Computed values

crystal  symmetry  system  experiment  functional  result
AlB2-type TaB2  P6/mmm  -  volume 8.81 Å³/atom (diffraction)  r2SCAN+rVV10  volume 9 Å³ per atom
Ga2 Mg2 Y1  P4/mmm  (101) face  -  r2SCAN meta-GGA  surface energy 1.1 J/m²
Ag1 Cl1 O2 Sr2  R-3m  (10-17) face  -  r2SCAN+rVV10  surface energy 0.7 J/m²
BiGa15N16  P3m1  -  -  HSE06 with spin-orbit coupling  theoretical band gap 1.4 eV
As26 Bi1 Ga27  F-43m  -  -  r2SCAN meta-GGA  net moment 0.0 μB per atom
B1 Ga15 N16  P3m1  -  -  r2SCANh  energy of formation -0.6 eV per atom
Ba1 Ga1 H1 Si1  P3m1  -  -  HSE06 hybrid DFT  theoretical least direct gap 1.53 eV
Cd1 Se4 Zn3  P-43m  K substitutional on Cd  -  r2SCAN, against HSE06's band edges  defect's acceptor level, above the valence-band top 0.71 eV; defect's deepest level, from the nearer band edge 0.71 eV
Ca15 Mn1 S16  Im-3m  -  -  r2SCAN meta-GGA  volume 23 Å³ per atom
Ag1 Mg26 O27  I4/mmm  -  -  r2SCAN meta-GGA  volume 9 Å³ per atom
wurtzite GaN  P63mc  Zn on Ga's site  -  the study of a defect (r2SCAN, against HSE06's band edges, with one trapped carrier's self-interaction removed)  defect's formation energy in mid-gap, under the growth that favours it 1.57 eV
Ge2 Mg2 Th1  P4/mmm  (102) face  -  r2SCAN meta-GGA  surface energy 1.0 J/m²